Computed values

Task: estimate the PBEsol result for trigonal Nb6CN2 (P-3m1) (biaxially strained by -3% in the (0001) plane) (remark: doubtful: the average over energy may be far from the value at the Fermi level itself, and can even change the other way).
Answer: electronic DOS in a window of about ±0.2 eV centered on the Fermi energy 0.440 states/eV per atom

Q: What does PBE+D3(BJ) give for trigonal ScSe (scandium monoselenide) (P-3m1) (biaxially strained by -1% in the (0001) plane)?
A: The mean atomic volume is 21.4 Å^3/atom.
Measurements on unstrained ScSe (Fm-3m) find a volume of 20.09 Å³/atom (diffraction).

Q: What does PBEsol give for tetragonal ZrGeN2 (P4/mmm)?
A: The mean atomic volume is 11.8 Å^3/atom.

Task: estimate the PBEsol result for wurtzite AlN (P63mc) (+1.5% biaxial strain in the (0001) plane, other dimensions held).
Answer: E(ε) − E(0) 7.316 meV/atom and ⟨σ_∥⟩ (tension positive) 7.238 GPa

Q: What does PBEsol give for orthorhombic CdCoF4 (Cmmm)?
A: The a is 6.919 Å, the lattice constant b is 6.935 Å, the c is 3.318 Å, the density is 5.160 g/cm³, the nearest-neighbor distance averaged over all atoms is 2.055 Å and the d_min(Co–first shell) is 1.985 Å.

Task: estimate the SevenNet-l3i5 (machine-learned potential) result for rhombohedral In3AlO6 (R3) (biaxially strained by -0.8% in the (0001) plane).
Answer: E(ε) − E(0) 1.702 meV/atom and ⟨σ_∥⟩ (tension positive) -2.863 GPa

Q: What does PBE give for tetragonal SrCdPF (P4/nmm) (remark: without LO-TO splitting)?
A: The maximum zone-center phonon frequency (no LO-TO splitting) is 294 cm-1.

Task: estimate the PBEsol result for tetragonal Gd2CuO4 (gadolinium cuprate) (I4/mmm).
Answer: mean atomic volume 12.5 Å^3/atom
In the lab, Gd2CuO4 (I4/mmm) shows a volume of 12.85 Å³/atom (diffraction).

Q: What does GW (G₀W₀@PBEsol) give for rhombohedral LiPO3 (lithium metaphosphate) (R3m)?
A: The theoretical bandgap energy is 6.50 eV.

Task: estimate the PBEsol result for tetragonal YGaN2 (P4/mmm) (remark: doubtful).
Answer: electronic DOS in a window of about ±0.2 eV centered on the Fermi energy 0.141 states/eV per atom

Task: estimate the BLYP result for tetragonal RbScTiO4 (I4mm) (remark: doubtful).
Answer: conduction-band effective mass 1.36 m₀

Q: What does r2SCAN give for orthorhombic BaTeF6 (Fdd2) (+2% strain along the [010] axis, no transverse cell relaxation)?
A: The nearest-neighbor distance averaged over all atoms is 2.125 Å, the d_min(Ba–first shell) is 2.612 Å and the longest center-to-vertex distance in the Ba coordination polyhedron is 3.121 Å.

Task: estimate the PBE+D3(BJ) result for rhombohedral ScCl3 (scandium(III) chloride) (R-3) (biaxially strained by +3% in the (0001) plane) (remark: doubtful).
Answer: conduction-band effective mass 5.61 m₀

Task: estimate the PBE0@PBE result for trigonal W4Se7Te (P3m1).
Answer: theoretical minimum direct band gap 2.460 eV

Task: estimate the r2SCAN+D3(BJ) result for trigonal TiSSe (P-3m1) (using the HfSSe cell parameters).
Answer: nearest-neighbor distance averaged over all atoms 2.538 Å and Ti-site bond length averaged over the 6 nearest neighbours 2.538 Å

Q: What does MACE-MPA-0 (machine-learned potential) give for BaGeO3 (Amm2)?
A: The compression modulus is 65 GPa.

Task: estimate the rev-vdW-DF2 result for trigonal Sc2Ge2Te5 (P-3m1).
Answer: conduction-band effective mass 0.50 m₀

Task: estimate the PBEsol result for monoclinic Nb3CN2 (C2/m) (biaxially strained by -2.25% in the (001) plane).
Answer: longest center-to-vertex distance in the C coordination polyhedron 2.202 Å and ε_⊥ (normal to the (001) plane) 2.173 %

Q: What does PBE give for half-Heusler HfNiSi (biaxially strained by -1.5% in the (001) plane)?
A: The density is 9.284 g/cm³, the nearest-neighbor distance averaged over all atoms is 2.489 Å, the d_min(Hf–first shell) is 2.489 Å, the longest center-to-vertex distance in the Hf coordination polyhedron is 2.489 Å and the ε_⊥ (normal to the (001) plane) is 1.134 %.

Q: What does r2SCAN give for tetragonal HfZrC2 (P4/mmm) (uniaxially strained by -3.6% along [001])?
A: The electronic DOS in a window of about ±0.2 eV centered on the Fermi energy is 0.116 states/eV per atom, the E(ε) − E(0) is 27.12 meV/atom and the stress along the uniaxial loading direction (positive for tension) is -19.87 GPa.

Q: What does HSE06@PBE give for spinel magnesium gallate (Fd-3m) (at p = 1.5 GPa)?
A: The theoretical bandgap energy is 5.08 eV.

Q: What does SevenNet-l3i5 (machine-learned potential) give for GaAl2B2N5 (R3m) (R3m order with 12% unlike pairs)?
A: The mean atomic volume is 9.0 Å^3/atom.

Q: What does PET-OMat-S+D3(BJ) (machine-learned potential) give for Sn3S2Se4 (Cm)?
A: The lowest Γ-point phonon frequency excluding acoustic modes (imaginary reported as negative) is 54.49 cm-1.

Task: estimate the PBEsol result for tetragonal BaMgSi (P4/nmm).
Answer: elastic stiffness constant C33 59.69 GPa, elastic stiffness constant C44 19.13 GPa, ν_VRH 0.226, aggregate compressional wave velocity V_P 4.287 km s⁻¹, polycrystalline transverse sound velocity 2.552 km s⁻¹ and Debye temperature derived from elastic moduli 279.7 K